| crystal | space group | case | theory | remark | result | experiment |
|---|---|---|---|---|---|---|
| BaCuAs | I4_1md, No. 109 | S_As, substitution level 1/10 | r2SCAN meta-GGA | - | lattice constant a 4.483 Å; lattice constant c 14.95 Å; mean distance from the doped site to its 3 nearest neighbours 2.912 Å; change in volume per atom 0.558 % | - |
| Al6N3P2As | Pm, No. 6 | - | r2SCAN meta-GGA | - | lattice constant a 6.082 Å; lattice constant b 3.483 Å; lattice constant c 8.472 Å | - |
| Mg2V2O7 | C2/c, No. 15 | - | r2SCAN meta-GGA | - | lattice constant a 7.507 Å; lattice constant b 8.292 Å; lattice constant c 10.12 Å | - |
| Cs2CrF6 | - | thin (110)-oriented layer, slab thickness of about 13 Å | DFT (PBEsol) | - | lattice constant a 6.294 Å; lattice constant b 8.902 Å; mean distance to the nearest neighbour 2.103 Å; height between the outermost atoms 11.77 Å | - |
| SrCaAgBi | F-43m | Cd substituting for Ag, 1 in 8 | r2SCAN meta-GGA | - | lattice constant a 7.859 Å; mean distance from the doped site to its 8 nearest neighbours 3.461 Å; change in volume per atom 0.657 % | - |
| TaCr2 | Fd-3m | Cd substituting for Ta, 1 in 8 | r2SCAN meta-GGA | - | lattice constant a 6.893 Å; mean distance from the doped site to its 16 nearest neighbours 2.885 Å; change in volume per atom 0.010 % | - |
| Sn3Ge4Te7 | Cm, No. 8 | Al_Sn (site 3 of 3), substitution level 1/12 | DFT (PBEsol) | - | lattice constant a 7.361 Å; lattice constant b 4.264 Å; lattice constant c 25.06 Å; mean distance from the doped site to its 6 nearest neighbours 2.982 Å; change in volume per atom -1.101 % | - |
| InBi | P4/nmm, No. 129 | - | DFT (PBEsol) | - | lattice constant a 4.881 Å; lattice constant c 4.914 Å; density 9.187 g/cm³; mean distance to the nearest neighbour 3.116 Å; mean distance from Bi to its 4 nearest neighbours 3.116 Å | a = 4.991, c = 4.776 Å (single crystal, single-crystal X-ray diffraction) |
| Ag4SnBi | F-43m, No. 216 | In_Bi, substitution level 1/4 | r2SCAN meta-GGA | - | lattice constant a 7.944 Å; mean distance from the doped site to its 16 nearest neighbours 3.308 Å; change in volume per atom -1.411 % | - |
| Au3In3Sb | R-3, No. 148 | - | r2SCAN meta-GGA | - | lattice constant a 8.363 Å; lattice constant c 17.05 Å; density 10.20 g/cm³; mean distance to the nearest neighbour 2.785 Å; shortest distance between two atoms 2.770 Å | - |
| Mg3Cd2Zn3S8 | Pm | In substituting for Mg (site 3 of 3), 1 in 6 | r2SCAN meta-GGA | - | lattice constant a 6.913 Å; lattice constant b 3.981 Å; lattice constant c 13.12 Å; mean distance from the doped site to its 4 nearest neighbours 2.609 Å; change in volume per atom 1.875 % | - |
| Pd5AuAs | P4/mmm, No. 123 | Pt_Pd (11-fold site), substitution level 1/20 | r2SCAN meta-GGA | - | lattice constant a 3.994 Å; lattice constant c 7.011 Å; mean distance from the doped site to its 2 nearest neighbours 2.476 Å; change in volume per atom 0.087 % | - |
| Rb4OBr2 | I4/mmm, No. 139 | - | HSE06 hybrid DFT | - | lattice constant a 5.478 Å; lattice constant c 17.37 Å; density 3.299 g/cm³; mean distance to the nearest neighbour 2.939 Å; shortest distance between two atoms 2.678 Å | a = 5.444, c = 17.25 Å (diffraction) |
| Al2WO6 | P42/mnm | - | r2SCAN meta-GGA | - | lattice constant a 4.486 Å; lattice constant c 8.604 Å | - |
| ordered Cs0.5Na0.5CdSb | P-3m1, No. 164 | Bi_Sb, substitution level 1/8 | r2SCAN meta-GGA | - | lattice constant a 4.892 Å; lattice constant c 9.587 Å; mean distance from the doped site to its 3 nearest neighbours 2.931 Å; change in volume per atom 0.741 % | - |
| TiGeO4 | Pmmm | Cl substituting for O (next to 1 Ge and 2 Ti), 1 in 24 | HSE06 hybrid DFT | - | lattice constant a 2.918 Å; lattice constant b 6.368 Å; lattice constant c 6.557 Å; mean distance from the doped site to its 3 nearest neighbours 2.280 Å; change in volume per atom 3.424 % | - |
| NiV2O6 | C2/c, No. 15 | - | HSE06 hybrid DFT | - | lattice constant a 9.927 Å; lattice constant b 8.902 Å; lattice constant c 5.752 Å; density 3.591 g/cm³; mean distance to the nearest neighbour 1.709 Å; β of the conventional cell 111.0 ° | - |
| delafossite CuGaO2 | R-3m, No. 166 | - | HSE06 hybrid DFT | - | lattice constant a 2.984 Å; lattice constant c 17.18 Å | a = 2.97, c = 17.17 Å (3-layer polytype, powder) |
| ZrPtSi | P6_3mc, No. 186 | Cu_Pt, substitution level 1/12 | r2SCAN meta-GGA | - | lattice constant a 4.208 Å; lattice constant c 6.677 Å; mean distance from the doped site to its 7 nearest neighbours 2.641 Å; change in volume per atom -0.772 % | - |
| V5W4Cr | P4/mmm, No. 123 | - | r2SCAN meta-GGA | - | lattice constant a 3.039 Å; lattice constant c 15.17 Å; density 12.36 g/cm³; mean distance to the nearest neighbour 2.621 Å; shortest distance between two atoms 2.569 Å | - |
| SrCuZn2Ga | Imm2, No. 44 | - | r2SCAN meta-GGA | - | lattice constant a 4.299 Å; lattice constant b 4.319 Å; lattice constant c 10.46 Å; density 6.015 g/cm³; mean distance to the nearest neighbour 2.654 Å; shortest distance between two atoms 2.481 Å | - |
| B2 MnPd | Pm-3m, No. 221 | In_Pd, substitution level 1/16 | r2SCAN meta-GGA | not the ground state | lattice constant a 3.125 Å; mean distance from the doped site to its 8 nearest neighbours 2.778 Å; change in volume per atom 1.296 % | - |
| MgCdZn6S8 | P-42m | Hg substituting for Zn (site 1 of 3), 1 in 12 | r2SCAN meta-GGA | - | lattice constant a 5.509 Å; lattice constant c 11.05 Å; mean distance from the doped site to its 4 nearest neighbours 2.545 Å; change in volume per atom 1.692 % | - |
| Zr2AuAl2 | C2/m | Pd substituting for Au, 8.33% Pd | r2SCAN meta-GGA | - | lattice constant a 10.28 Å; lattice constant b 4.213 Å; lattice constant c 9.891 Å; mean distance from the doped site to its 4 nearest neighbours 2.498 Å; change in volume per atom -0.161 % | - |
| BaSrSnO4 | Cmcm, No. 63 | Ag_Sr, substitution level 1/6 | r2SCAN meta-GGA | - | lattice constant a 5.797 Å; lattice constant b 12.98 Å; lattice constant c 5.801 Å; mean distance from the doped site to its 9 nearest neighbours 2.888 Å; change in volume per atom -0.481 % | - |
| L12 CoPt3 | - | Ge_Pt, substitution level 1/24 | DFT (PBEsol) | - | lattice constant a 3.828 Å; mean distance from the doped site to its 12 nearest neighbours 2.697 Å; change in volume per atom -0.145 % | - |
| FeB-type TiSi | - | Ag_Ti, substitution level 1/16 | r2SCAN meta-GGA | - | lattice constant a 6.552 Å; lattice constant b 3.639 Å; lattice constant c 4.998 Å; mean distance from the doped site to its 7 nearest neighbours 2.687 Å; change in volume per atom 1.036 % | - |
| Cu3CdSn2O6 | P4mm, No. 99 | - | r2SCAN+rVV10 | - | lattice constant a 3.894 Å; lattice constant c 10.04 Å; density 6.941 g/cm³; mean distance to the nearest neighbour 2.053 Å; mean distance from Cd to its 8 nearest neighbours 2.539 Å | - |
| ordered Hg0.6Zn0.4Te | Cm, No. 8 | - | r2SCAN meta-GGA | - | lattice constant a 7.817 Å; lattice constant b 4.514 Å; lattice constant c 18.67 Å | - |
| ZrNbSe2Te2 | P2/m, No. 10 | - | r2SCAN+D3(BJ) | - | lattice constant a 6.445 Å; lattice constant b 3.696 Å; lattice constant c 6.598 Å | - |
| CaNi2Zn3 | P6/mmm, No. 191 | - | r2SCAN meta-GGA | - | lattice constant a 8.913 Å; lattice constant c 4.025 Å | a = 8.981, c = 4.066 Å (single crystal, 298 K, single-crystal X-ray diffraction) |
| K2S3 | Cmc2_1, No. 36 | - | HSE06 hybrid DFT | - | lattice constant a 7.328 Å; lattice constant b 10.12 Å; lattice constant c 7.559 Å; density 2.066 g/cm³; mean distance to the nearest neighbour 2.514 Å; shortest distance between two atoms 2.071 Å | a = 7.309, b = 9.914, c = 7.473 Å (diffraction, on the paper's own axes), density = 2.14 g/cm³ |